Simulation summary

Zn$_3$S$_2$Te (Imm2, No. 44), neutral Te antisite on the S site, calculated in a cell of 30 atoms
functional: evGW0@r2SCAN
calculated widest gap near the Fermi level: 2.526 eV
calculated gap between filled and empty levels: 2.526 eV

K$_2$NaAg$_3$C$_6$N$_6$ (P$\bar{3}$1m, No. 162)
functional: HSE06
calculated widest gap near the Fermi level: 3.993 eV
calculated gap between filled and empty levels: 3.993 eV

Ba$_2$BiNbO$_6$ (R3, No. 146), neutral interstitial Ba, calculated in a cell of 30 atoms
functional: DSH
calculated widest gap near the Fermi level: 2.809 eV
calculated gap between filled and empty levels: 1.256 eV
observed: Ba2BiNbO6 (double perovskite, R-3): band gap 2.8 eV (film, 300 K, UV-vis-NIR absorption)

YSc$_3$Al$_4$N$_8$ (Cm, No. 8), substitutional P impurity at the N site (site 5 of 8), 3.12% P substitution
functional: DSH
remark: doubtful: the cells may differ in a second way, such as a distortion that only some of them made, so their differences needn't come from the stated change
calculated widest gap near the Fermi level: 2.404 eV
calculated gap between filled and empty levels: 2.404 eV

M-type gadolinium orthotantalate (C2/c, No. 15), substitutional La impurity at the Gd site, 1 of 4 replaced
functional: HSE06
calculated widest gap near the Fermi level: 5.584 eV
calculated gap between filled and empty levels: 5.584 eV
net spin moment of the cell: 21 μB
largest spin moment on one atom: 6.940 μB

wurtzite zinc monosulfide (P6$_3$mc, No. 186), neutral Zn vacancy, calculated in a cell of 36 atoms
functional: PBEsol
remark: doubtful: the moment doesn't fit the electron count, so bands are partly filled on this k-mesh
calculated widest gap near the Fermi level: 2.171 eV
calculated gap between filled and empty levels: 0.000 eV
observed: undoped ZnS (2H, P63mc): band gap 3.91 eV (2 K, gap at Gamma)

BaTiO$_3$ (barium metatitanate) (Amm2, No. 38), neutral Ti antisite on the Ba site, calculated in a cell of 30 atoms
functional: HSE06
calculated widest gap near the Fermi level: 2.632 eV
calculated gap between filled and empty levels: 0.434 eV
net spin moment of the cell: 2 μB
largest spin moment on one atom: 1.432 μB
observed: BaTiO3 (P4mm): band gap 3.2 eV (undoped)

Zn$_4$AuP$_7$ (P1, No. 1), mid pair
functional: HSE06
calculated widest gap near the Fermi level: 0.438 eV
calculated gap between filled and empty levels: 0.438 eV

InTeH (P1, No. 1)
functional: LDA
calculated widest gap near the Fermi level: 1.162 eV
calculated gap between filled and empty levels: 1.162 eV

In$_4$Ga$_2$Te$_3$Se$_3$ (Cm, No. 8), substitutional Sb impurity at the Te site (next to 2 Ga and 1 In), 1 of 9 replaced
functional: HSE06+D3(BJ)
calculated widest gap near the Fermi level: 0.601 eV
calculated gap between filled and empty levels: 0.000 eV

Al$_2$BiSbO$_8$ (Cmmm, No. 65)
functional: HSE06
remark: doubtful
calculated widest gap near the Fermi level: 2.107 eV

Ge2TeS2 (Cc), In substituting for Ge (4-fold site), 1 in 12
functional: HSE06
calculated widest gap near the Fermi level: 1.762 eV
calculated gap between filled and empty levels: 0.000 eV